According to optB88-vdW, zircon-type lutetium phosphate (I4$_1$/amd) has a bulk modulus of 156 GPa. As measured, it has a bulk modulus of 169.3 GPa (Hill average of elastic constants measured by Brillouin scattering).
According to rVV10, chalcopyrite ZnGeAs2 (I-42d) has a bulk modulus of 57 GPa.
According to r2SCAN0, Reuss's bound, as under hydrostatic pressure, hexagonal lanthanum oxide has a bulk modulus of 121 GPa. Experimentally, La2O3 (P-3m1) has a bulk modulus of 113 GPa (A-type hexagonal).
According to DFT (PBE), MgCu2-type Fe$_2$Zr has a bulk modulus of 152 GPa. Measurements on it find a bulk modulus of 129 GPa (polycrystal, sound velocities).
At the DFT (LDA) level, EuIG (europium iron garnet) shows a bulk modulus of 138 GPa. In the lab, it shows a bulk modulus of 155 GPa (garnet, single crystal, 298 K, from single-crystal stiffnesses).
According to optB88-vdW, chalcopyrite copper indium telluride has a bulk modulus of 44 GPa. Experiment gives it a bulk modulus of 45.4 GPa.
At the revPBE+D3 level, siderite (iron carbonate) (R$\bar{3}$c) (remark: D3 may have made this false) shows a bulk modulus of 114 GPa. As measured, it has a bulk modulus of 117 GPa (siderite, 300 K).
According to vdW-DF-cx, rock-salt AgCl (Fm-3m) has a bulk modulus of 54 GPa. As measured, it has a bulk modulus of 44.03 GPa.
According to SCAN, cubic barium titanate has a bulk modulus of 183 GPa. Experiment gives it a bulk modulus of 200 GPa (cubic perovskite).
According to optB86b-vdW, vanadium aluminum carbide MAX phase (P6$_3$/mmc) has a bulk modulus of 178 GPa. In the lab, it shows a bulk modulus of 152 GPa (sound velocities).
According to optB86b-vdW, fluorite calcium fluoride has a bulk modulus of 85 GPa. Experimentally, it has a bulk modulus of 84.5 GPa (298 K, ultrasonic pulse superposition).
At the B3LYP level, fcc Ir (Fm-3m) shows a bulk modulus of 341 GPa. Experiment gives Ir (Fm-3m) a bulk modulus of 370 GPa (polycrystal, 298 K).
At the r2SCAN+D4 level, CrAs (Pnma) shows a bulk modulus of 107 GPa.
According to AM05, Sr(NO3)2 (Pa-3) has a bulk modulus of 29 GPa. Experimentally, it has a bulk modulus of 33.7 GPa (at 293 K).
According to vdW-DF3-opt2, pyrochlore ytterbium titanate has a bulk modulus of 184 GPa. Experimentally, it has a bulk modulus of 219 GPa (high-pressure X-ray diffraction).
According to r2SCAN+rVV10, FeCaSi$_2$O$_6$ (C2/c) has a bulk modulus of 125 GPa. Experimentally, FeCaSi2O6 (C2/c) has a bulk modulus of 120 GPa (hedenbergite, single crystal, 298 K, adiabatic).
According to r2SCAN+D3, Cu$_3$SbSe$_4$ (I$\bar{4}$2m) has a bulk modulus of 69 GPa.
At the MS2 level, face-centered cubic platinum shows a bulk modulus of 297 GPa. When it is measured, the bulk modulus is 278.3 GPa (fcc).
At the r2SCAN0 level, scheelite-type lithium lutetium fluoride shows a bulk modulus of 96 GPa. Experimentally, it has a bulk modulus of 85 GPa (tetragonal I4_1/a, Birch-Murnaghan fit to experimental P-V data).
At the revPBE+D3 level, rock salt ytterbium arsenide shows a bulk modulus of 65 GPa. In the lab, it shows a bulk modulus of 85 GPa (295 K, synchrotron powder X-ray diffraction under pressure).
At the vdW-DF-cx level, ZrSiS (P4/nmm) shows a bulk modulus of 140 GPa. Experiment gives ZrSiS (P4/nmm) a bulk modulus of 141 GPa (tetragonal PbFCl-type, high-pressure synchrotron XRD).
At the MS2 level, sillenite-type Bi$_{12}$GeO$_{20}$ shows a bulk modulus of 61 GPa. When it is measured, the bulk modulus is 63.3 GPa.
According to AM05, β-lithium gallate has a bulk modulus of 86 GPa.
According to BEEF-vdW, chalcopyrite copper gallium telluride has a bulk modulus of 42 GPa. Measurements on it find a bulk modulus of 51.5 GPa (from speeds of sound).
At the r2SCAN0 level, zinc blende gallium phosphide shows a bulk modulus of 94 GPa. Experimentally, GaP (F-43m) has a bulk modulus of 88.7 GPa (zincblende).
According to optB88-vdW, Na2Mg(CO3)2 (R-3) has a bulk modulus of 74 GPa. Experiment gives it a bulk modulus of 68.6 GPa (single crystal, synchrotron single-crystal XRD in a diamond-anvil cell).
At the r2SCAN0 level, half-Heusler PdErSb shows a bulk modulus of 105 GPa.
At the r2SCAN+D4 level, lanthanum calcium oxyborate (Cm) shows a bulk modulus of 104 GPa.
According to revPBE, forsterite (magnesium orthosilicate) (Pnma) has a bulk modulus of 110 GPa. Experiment gives Mg2SiO4 (Pnma) a bulk modulus of 128.6 GPa (α, olivine, ultrasonic).
According to AM05, calcium fluoride phosphate (P6$_3$/m) has a bulk modulus of 84 GPa. Measurements on it find a bulk modulus of 94 GPa (apatite, powder, natural mineral, isotropic compact, extrapolated from high pressure to full density, ultrasonic wave propagation).
According to BLYP, half-Heusler TiCoSb (F-43m) has a bulk modulus of 124 GPa.
At the HSEsol level, NaOsO3 (Pnma) shows a bulk modulus of 176 GPa. Experiment gives it a bulk modulus of 152 GPa (orthorhombic perovskite, synchrotron XRD compression to 41 GPa).